Calculated properties

DFT (r2SCAN) run on ZrPtGe in F-43m, at 1.5 GPa finished: V/N = 19.4 Å^3/atom; vs experiment: ZrPtGe (Pnma) at ambient pressure: volume = 16.91 Å³/atom (295 K, diffraction)
r²SCAN+D3(BJ) run on Te₂Se in P6₃mc, at 1.5 GPa finished: V/N = 29.0 Å^3/atom